First-principles data

Within r2SCAN+rVV10, C2H2N2O [Pnma, orthorhombic] is found to have a reciprocal of the direction-averaged inverse hole effective mass of 3.549 m₀.
Within r²SCAN, LiAg2InCl6 [R3, rhombohedral] (cell parameters taken from LiAg2BiCl6) (remark: doubtful) is found to have a reciprocal of the direction-averaged inverse hole effective mass of 3.312 m₀.
W2MoS4Te2 [Cm, monoclinic] was studied in r2SCAN+rVV10, where its reciprocal of the direction-averaged inverse hole effective mass equals 0.842 m₀.
Within r²SCAN, bismuth oxyselenide [I4/mmm, tetragonal] (under uniaxial strain of -1.5% in the [100] direction) is found to have a reciprocal of the direction-averaged inverse hole effective mass of 0.502 m₀, an energy difference ΔE with respect to the unstrained lattice of 1.665 meV/atom and a uniaxial stress σ (positive in tension) of -1.928 GPa. Experiment gives unstrained Bi2O2Se (I4/mmm) a hole mass of 0.3 m_e (single crystal, transverse, ARPES).
NaMg2InSe4 [Aem2] was studied in r²SCAN (remark: doubtful), where its reciprocal of the direction-averaged inverse hole effective mass equals 2.220 m₀.
Within r²SCAN, a nanosheet of Sb4S3Se3 is found to have a reciprocal of the direction-averaged inverse hole effective mass of 0.350 m₀.
cadmium aluminate [P2_1/m, monoclinic] (ε_biax = +2% in the (001) plane) was studied in GGA-PBEsol, where its reciprocal of the direction-averaged inverse hole effective mass equals 1.986 m₀, its energy difference ΔE with respect to the unstrained lattice equals 4.252 meV/atom and its average in-plane normal stress (+ tensile, − compressive) equals 4.405 GPa.
nickel pyrovanadate [C2/c, monoclinic] was studied in HSE (remark: not the ground state; doubtful), where its reciprocal of the direction-averaged inverse hole effective mass equals 2.174 m₀.
ZnHfO3 [Pnma] was studied in GGA-PBEsol, where its reciprocal of the direction-averaged inverse hole effective mass equals 0.921 m₀ and its median photon energy of the optical transitions equals 7.681 eV.
Mg2AlBiO6 [R3, rhombohedral] (ε_biax = +0.8% in the (0001) plane) was studied in GGA-PBEsol (remark: doubtful), where its reciprocal of the direction-averaged inverse hole effective mass equals 2.174 m₀.
Within TPSS, germania [Pbca, orthorhombic] is found to have a reciprocal of the direction-averaged inverse hole effective mass of 4.574 m₀.
KTO [Cmmm, orthorhombic] was studied in GLLB-SC, where its reciprocal of the direction-averaged inverse hole effective mass equals 2.262 m₀.
Within DFT-LDA, MgHgZnS3 [Imm2, orthorhombic] is found to have a reciprocal of the direction-averaged inverse hole effective mass of 0.384 m₀.
Within GGA-PBEsol, PbHfS3 [R3c, rhombohedral] (ε_biax = -0.8% in the (0001) plane) is found to have a reciprocal of the direction-averaged inverse hole effective mass of 0.591 m₀, an energy difference ΔE with respect to the unstrained lattice of 1.305 meV/atom and an average in-plane normal stress (+ tensile, − compressive) of -1.078 GPa.
Within r²SCAN, Li4Ba2SrCaP4 [C2/m] (-1.5% uniaxial strain along [100]) is found to have a reciprocal of the direction-averaged inverse hole effective mass of 0.287 m₀.
Al2Si4Se11 [P-1] was studied in rev-vdW-DF2, where its reciprocal of the direction-averaged inverse hole effective mass equals 1.501 m₀.
Within GGA-PBEsol, ZnTlN3O6 [R3, rhombohedral] (remark: doubtful) is found to have a reciprocal of the direction-averaged inverse hole effective mass of 1.476 m₀.
Within r²SCAN, Mg4HfGeO8 [C2/m] (remark: doubtful) is found to have a reciprocal of the direction-averaged inverse hole effective mass of 7.280 m₀.
Within GLLB-SC, chalcopyrite copper aluminum diselenide (ε_biax = +1.5% in the (100) plane) is found to have a reciprocal of the direction-averaged inverse hole effective mass of 0.516 m₀.
Within TM, LaCoH6 [R-3m] (remark: doubtful) is found to have a reciprocal of the direction-averaged inverse hole effective mass of 4.970 m₀.
Li8ZrSnO8 [Amm2] was studied in GGA-PBEsol (remark: doubtful), where its reciprocal of the direction-averaged inverse hole effective mass equals 5.651 m₀.
Within SCAN+rVV10, Cd2HgMgTe4 [Cm, monoclinic] is found to have a reciprocal of the direction-averaged inverse hole effective mass of 0.156 m₀.
Within WC, InSeI [P3m1] is found to have a reciprocal of the direction-averaged inverse hole effective mass of 0.589 m₀.
Within GGA-PBEsol, Bi2Se3 [P31c] (+2% biaxial strain in the (10-10) plane, other dimensions held) is found to have a reciprocal of the direction-averaged inverse hole effective mass of 0.389 m₀, an energy difference ΔE with respect to the unstrained lattice of 3.687 meV/atom and an average in-plane normal stress (+ tensile, − compressive) of 1.008 GPa. Experiment gives unstrained Bi2Se3 (R-3m) a hole mass of 0.12 m_e.